First-principles data

Compound; Symmetry; System; Method; Result; measured
Sr₂Mn₂BiAs₃; Pm, #6; -; r²SCAN; magnetization M 0.00 μB/atom; -
AgBiP₂Se₆; R3̄, #148; -; r²SCAN+rVV10; cell volume per atom 25.7 Å3/atom; volume 25.30 Å³/atom (293 K, diffraction)
KCdAs; P4/nmm; -; r²SCAN; "density 4.54 g/cm³; energy relative to competing phases -102 meV per atom; cohesive energy (E_coh) 2.16 eV per atom"; -
Na₂Mn₂As₂O₇(AsO₄); P1, #1; element: Na; r²SCAN+U; "mean binding energy of sodium in the compound 3.72 eV per atom; average voltage for complete sodium deintercalation 3.72 V; (V_filled − V_empty)/V_empty for Na insertion 20.6 %; energy above the convex hull of competing phases for the host emptied of all sodium 50 meV per atom; mean Na extraction potential from full to zero Na content 3.72 V"; -
Li₂CaF₄; P4/nmm, #129; -; r²SCAN; magnetization M 0.00 μB/atom; -
SrNb₂V₂O₁₁; R3̄m, #166; -; r²SCAN; cell volume per atom 15.0 Å3/atom; -
Cs₃GdCl₆; P3̄1c, #163; -; PBE; "site magnetic moment (max.) 6.89 μ_B; saturation magnetization 0.18 T; lowest energy among non-FM spin configurations, referenced to FM 0.0 meV per magnetic atom"; -
Dy2S3; Pnma; -; PBE; cell volume per atom 21.6 Å3/atom; volume 21.38 Å³/atom (diffraction)
Pt(BF₄)F; P4/n, #85; -; r²SCAN; E_form -2.08 eV per atom; -
YMnFe₂Co₂; Imm2, #44; -; r²SCAN; E_form -0.10 eV per atom; -
BaTa₂O₆; P3̄1m, #162; -; HSE06; computed bandgap 5.96 eV; BaTa2O6 (orthorhombic): band gap 4.1 eV
ZnBeB₂O₅; P1̄, #2; -; r²SCAN+rVV10; "density 3.46 g/cm³; cohesive energy (E_coh) 6.02 eV per atom"; -